triclinic C14H4S12 (P-1), at 4 GPa by PET-OMat-S+D3(BJ) (machine-learned potential) -> volume per atom 12.5 Å^3/atom [expt.: C14H4S12 (P-1) at ambient pressure: volume = 15.67 Å³/atom (292 K, diffraction)]
triclinic C28H12F4N4O2S2 (P-1), at 1 GPa by rVV10 -> lowest zone-center optical phonon frequency (negative if imaginary) 54.69 cm-1
Zr3Se2Te4 (P-3m1) by r²SCAN+D3(BJ) -> density of electronic states g(E) within roughly 0.2 eV on either side of the Fermi level 0.242 states/eV per atom, Hill shear modulus 20.51 GPa, Young's modulus (Voigt–Reuss–Hill average) 49.68 GPa, elastic constant C11 82.33 GPa, elastic constant C12 15.96 GPa, elastic constant C13 10.45 GPa
Y4Au4SiGe3 (Cm), -2.4% biaxial strain in the (010) plane by r²SCAN -> volume per atom 20.3 Å^3/atom